Computed values

| formula | space group | case | functional | result | observed |
|---|---|---|---|---|---|
| Ge3Si3N8 | #6 | +1.6% (010) biaxial strain | DFT-LDA | calculated VBM–CBM gap 3.0 eV | - |
| Ge2Si | #44 | at 2 GPa | GW (G₀W₀@PBEsol) | calculated VBM–CBM gap 0.9 eV | - |
| CaCr2O4 | #227 | spin-polarized, FM | LDA+U | max. atomic spin moment ms 2.915 μB | CaCr2O4 (Pnma): ordered moment 2.88 μB (for Cr, 1.5 K, neutron powder diffraction) |
| CuMnVF6 | #102 | - | r2SCAN meta-GGA | net magnetic moment μ 0.8 Bohr magnetons per atom | - |